Benchmark for C2H6NI2 (P-1)

Volume. Calculations give 14.18 Å³/atom with vdW-DF-cx, 15.14 Å³/atom with r2SCAN, 13.4 Å³/atom with PBEsol+D3(BJ), 15.16 Å³/atom with r2SCAN+SOC, 16.16 Å³/atom with HSE06, 14.37 Å³/atom with r2SCAN+D3(BJ), 14.58 Å³/atom with PBEsol, 14.36 Å³/atom with rVV10, 14.88 Å³/atom with HSE06+D3 and 14.13 Å³/atom with r2SCAN+rVV10. In the lab it is 14.74 Å³/atom (295 K, diffraction), 14.31 Å³/atom (85 K, diffraction) and 14.74 Å³/atom (295 K, diffraction).